Simulation summary

Measurements on La2Zr2O7 (Fd-3m) find a shear modulus of 94.2 GPa (pyrochlore, ceramic, 298 K, fully dense value, ultrasonic pulse-echo), a Young's modulus of 236.2 GPa (polycrystal, 95.5% dense, pulse-echo) and a Poisson's ratio of 0.268 (pyrochlore, 298 K, ultrasonic pulse-echo). At the PBEsol level, lanthanum zirconate pyrochlore shows an aggregate shear modulus of 87.7 GPa, a Young's modulus of a randomly oriented polycrystal of 224 GPa, an isotropic transverse contraction ratio of 0.279, an elastic tensor component C11 of 279 GPa, an elastic tensor component C12 of 114 GPa and an elastic tensor component C13 of 114 GPa.